compound, symmetry, system, functional, average volume per atom [Å^3/atom], experiment
CO2, Pbcn, -, r2SCAN+D3(BJ)-ATM, 14.4, "CO2 (Pa-3): volume = 14.82 Å³/atom (150 K, diffraction)"
RuCo3Ni3, R3m, +0.75% biaxial strain in the (0001) plane, r2SCAN meta-GGA, 11.4, -